cubic diamond (C) by DFT (PBE) -> mean atomic volume 5.7 Å³/atom; vs observed: volume = 5.67 Å³/atom (323 K, diffraction)
wurtzite InP [P63mc], (10-10) surface, 10.9 Å film by HSE03 -> calculated min. direct gap 1.505 eV; vs observed: InP (P63mc): band gap = 1.42 eV (nanostructure, 300 K, photoluminescence)